compound; method; density of states within about 0.4 eV of the Fermi energy [states/eV per atom]; degree of spin polarisation around E_F [%]; maximum local spin moment [Bohr magnetons]; experiment
hcp Co; BEEF-vdW; 0.924; -62.45; 1.619; ordered moment 1.71 μB (powder, for Co)